At the BLYP level, orthorhombic MgCaSi (#62) shows a computed minimum direct band gap of 0.17 eV. In the lab, it shows a band gap of 0.26 eV (photoemission).
According to r2SCANh, rhombohedral InF₃ (#167) has a computed minimum direct band gap of 6.25 eV. Experiment gives InF3 (R-3c) a band gap of 8.2 eV.
According to HSE, orthorhombic Nd₂Te₃ (#62) (remark: 4f levels left out) has a computed minimum direct band gap of 0.40 eV. Experiment gives Nd2Te3 (Th3P4 type, I-43d) a band gap of 0.6 eV.
According to HSE, tetragonal LiOH (#129) has a computed minimum direct band gap of 5.80 eV.
At the an optimally tuned hybrid with spin-orbit coupling level, orthorhombic SnGa₂GeS₆ (#43) (structure from r2SCAN with the rVV10 vdW correction) shows a computed minimum direct band gap of 2.66 eV.
At the G0W0@r2SCAN level, c-Zr3N4 (I-43d) (on the r2SCAN structure) shows a computed minimum direct band gap of 1.47 eV. In experiments on Zr3N4 (I-43d), the band gap is 1.6 eV (cubic Th3P4 type, direct; spectroscopy combined with theory, soft X-ray spectroscopy).
At the GGA-PBE level, orthorhombic NaScSe₂O₆ (#62) shows a computed minimum direct band gap of 3.91 eV. Experimentally, it has an optical gap of 5.5 eV (298 K, UV-vis diffuse reflectance).
According to CAM-B3LYP, melilite-type CdSr₂Ge₂OS₆ (r²SCAN-relaxed geometry) has a computed minimum direct band gap of 6.47 eV. Experiment gives it a band gap of 3.62 eV (tetragonal).
At the G0W0@r2SCAN, plus r2SCAN's shift by spin-orbit coupling level, paraelectric SbSI (#62) (structure from r2SCAN with the rVV10 vdW correction) shows a computed minimum direct band gap of 2.38 eV. Measurements on it find a smallest direct gap of 1.88 eV (paraelectric, along c, 298 K, E parallel to c, absorption edge).
According to PBE0, orthorhombic HfSrO₃ (#62) has a computed minimum direct band gap of 6.62 eV. In experiments on HfSrO3 (Pnma), the band gap is 6.1 eV (film, spectroscopic ellipsometry).
At the HSE level, B₂S₃-I shows a computed minimum direct band gap of 3.50 eV.
At the r2SCAN+rVV10 level, TiBr4 (Pa-3) shows a computed minimum direct band gap of 2.97 eV.
At the RPBE level, elpasolite BiNaCs₂Cl₆ shows a computed minimum direct band gap of 3.89 eV.
At the r2SCAN+D4 level, orthorhombic NbCsB₂O₆ (#31) shows a computed minimum direct band gap of 3.97 eV.
At the r2SCAN+rVV10 level, chalcopyrite ZnSiAs₂ shows a computed minimum direct band gap of 1.36 eV. Experiment gives it a smallest direct gap of 2.13 eV (chalcopyrite, 300 K, A transition, pseudodirect material).
At the B3LYP level, cubic IrSb₃ (#204) shows a computed minimum direct band gap of 0.69 eV.